DFT results

When intermetallic Zr<sub>2</sub>Co<sub>3</sub>Ga [P6<sub>3</sub>/mmc] is calculated with r2SCAN, the total magnetic moment per atom is 0.00 Bohr magnetons per atom. We ran PBEsol on the (331) face of Sc<sub>2</sub>Ir<sub>6</sub>B (scandium iridium boride) [Fm-3m] and found that its vacuum work function is 4.62 eV. When InSiS3 [P-31m] is calculated with r2SCAN, the high-frequency dielectric constant is 6.25. When SrSiO3 [Pm-3m] is calculated with DD-RSH-CAM with spin-orbit coupling, the computed VBM–CBM gap is 6.12 eV. When CN<sub>3</sub>Sn<sub>4</sub>Zr<sub>8</sub> [P-3m1] is calculated with r2SCAN, the mass density is 7.47 g/cm3, the ΔE vs. competing phases is 43 meV/atom, the energy of cohesion is 6.17 eV per atom and the total density of states (TDOS) at E<sub>F</sub> is 0.38 per eV per atom. When CdCu<sub>2</sub>Se<sub>3</sub>SnTe [Cm] is calculated with Boltzmann equation in r2SCAN, the off-diagonal share of the lattice thermal conductivity at room temperature from r2SCAN Boltzmann transport is 2.46 % and the average relative linewidth ⟨Γ/ω⟩ at room temperature from the r2SCAN phonon Boltzmann equation is 3.80 %. We ran HSE06+D3 on ZrS<sub>3</sub> (zirconium sulfide) [P2<sub>1</sub>/m] (temperature: 300) and found that its κ<sub>L</sub> along c at room temperature (HSE06, phonon BTE) is 2.53 W/(m K). When intermetallic Sc<sub>2</sub>IrIn(100) [Fm-3m] is calculated with r2SCAN, the specific surface energy is 0.89 J/m2. When Sr<sub>4</sub>CaO<sub>5</sub> (strontium calcium oxide) [I4/m] (wavelength: 266, thickness: 2000, diameter: 50, bias: 3, gap: HSE06, bands: semilocal) is calculated with a photodiode's simulation (drift-diffusion, with HSE06's gap and AMSET on r2SCAN's bands), the photodiode quantum efficiency (QE) at 266 nm is 0.00 % and the bandwidth × quantum efficiency is 0.00 GHz. When the (100) face of YZr<sub>3</sub>N<sub>4</sub> (yttrium zirconium nitride) [Pm-3m] is calculated with r2SCAN, the specific surface energy is 1.37 J/m2. We ran Boltzmann equation in r2SCAN on Cs<sub>2</sub>Te<sub>2</sub> (cesium telluride) [Pbam] and found that its average relative linewidth ⟨Γ/ω⟩ at room temperature from the r2SCAN phonon Boltzmann equation is 4.97 %. When intermetallic CaMg<sub>4</sub>Ir(061) [Cmcm] is calculated with r2SCAN, the specific surface energy is 0.79 J/m2. We ran r2SCAN on MgGeO3 [R3c] and found that its average volume per atom is 9.4 Å³/atom. In experiments on MgGeO3 (C2/c), the volume is 10.88 Å³/atom (293 K, diffraction). We ran r2SCAN with independent particles and HSE06's gap, where absorption reaches 1 per μm on Al<sub>2</sub>AsCuSe<sub>2</sub> [I-4m2] and found that its photon energy at which the absorption coefficient reaches 1 μm⁻¹ is 1.95 eV. When PbAl<sub>4</sub>O<sub>7</sub> (lead aluminum oxide) [C2/c] is calculated with HSE06, the computed direct gap E<sub>g</sub>^dir is 5.12 eV. We ran r2SCAN+U on fresnoite (Ba<sub>2</sub>O<sub>8</sub>Si<sub>2</sub>Ti) and found that its mass density is 4.41 g/cm3 and its ΔE vs. competing phases is -18 meV/atom. Measurements on it find a density of 4.43 g/cm³ (fresnoite). We ran Boltzmann equation in r2SCAN on Ge<sub>3</sub>La<sub>6</sub>N<sub>2</sub> [I4/mmm] and found that its off-diagonal share of the lattice thermal conductivity at room temperature from r2SCAN Boltzmann transport is 14.97 % and its mean relative phonon linewidth at room temperature (r2SCAN) is 4.6 %. When V<sub>3</sub>O<sub>7</sub> (vanadium oxide) [I4/mmm] is calculated with r2SCAN, the formation enthalpy is -2.53 eV per atom. Experimentally, V3O7 (C2/c) has a formation enthalpy of -2327.9 kJ/mol (298 K). When Sc<sub>3</sub>IrC<sub>4</sub> (scandium iridium carbide) [C2/m] is calculated with r2SCAN, the formation enthalpy is -0.63 eV per atom. We ran r2SCAN on SrPtO<sub>3</sub> (strontium platinum oxide) [Pm-3m] and found that its total magnetic moment per atom is 0.00 Bohr magnetons per atom. When Pd<sub>7</sub>B<sub>3</sub> (palladium boride) [P6<sub>3</sub>mc] is calculated with r2SCAN, the total magnetic moment per atom is 0.00 Bohr magnetons per atom. When intermetallic Zr<sub>2</sub>Co(312) [I4/mcm] is calculated with r2SCAN, the vacuum work function is 3.77 eV. When YMgNi4 [F-43m] (wavelength: 800, thickness: 10) is calculated with PBEsol, the minimum plasma energy over polarizations is 3.54 eV, the second-highest principal plasma energy divided by the highest is 1, the reflectivity R(λ = 800 nm) is 68 %, the negative of the ratio of the real to the imaginary part of the permittivity at 800 nm is 0.36, the L* colour parameter is 81 and the CIELAB a* is 2. When intermetallic Fe<sub>4</sub>Ir [R-3m] is calculated with r2SCAN+rVV10, the CIELAB a* − b* is -8.0. We ran r2SCAN on zinc-blende GaP (temperature: 300) and found that its lattice thermal conductivity κ<sub>L</sub> in the c direction at room temperature from the phonon BTE with the r2SCAN functional is 102.16 W/(m K) and its relative increase in r²SCAN κ<sub>lat</sub> at room temperature on removing phonon-isotope scattering is 10.68 %. In the lab, it shows a thermal conductivity of 0.77 W/(cm K) (300 K, n-type). We ran r2SCAN on Ti<sub>2</sub>AlGe<sub>3</sub> (titanium aluminum germanide) [Pmmn] and found that its total magnetic moment per atom is 0.00 Bohr magnetons per atom. We ran r2SCANh on BLiMgN<sub>2</sub> [I-4m2] and found that its computed direct gap E<sub>g</sub>^dir is 4.57 eV, its mass density is 1.86 g/cm3 and its ΔE vs. competing phases is -16 meV/atom. When BLiMgN2 (tetragonal) is measured, the density is 1.81 g/cm³ (X-ray density). We ran strained cells' stresses (r2SCAN) on Bi<sub>2</sub>Ge<sub>3</sub>O<sub>9</sub> [P6<sub>3</sub>/m] and found that its longitudinal elastic modulus (AMSET input) is 96 GPa. We ran strained cells' levels (r2SCAN, without spin-orbit coupling) on GeInSe<sub>3</sub> [P-31m] and found that its electron deformation potential is 4.5 eV. When Ag<sub>2</sub>CdSiTe<sub>4</sub> [I-42m] (temperature: 900, bands: hse06, carriers: holes, doping: 19) is calculated with perturbation theory (r2SCAN), the ε<sub>∞</sub> (AMSET input) is 9.4. When Ba3Ag3Zn [C2/m] is calculated with r2SCAN, the average volume per atom is 33.2 Å³/atom. We ran r2SCAN with independent particles and HSE06's gap on Bi<sub>2</sub>TiO<sub>5</sub> (bismuth titanium oxide) [Cmc2<sub>1</sub>] and found that its Abbe no. is 22.6, its spread in the absorption edge across light polarizations is 0.52 eV, its independent-particle electronic dielectric constant is 4.89, its maximum theoretical power conversion efficiency (PCE) of a solar absorber layer 500 nm thick is 0.1 % and its linear absorption coefficient at a wavelength of 589 nm is 0.00 per μm.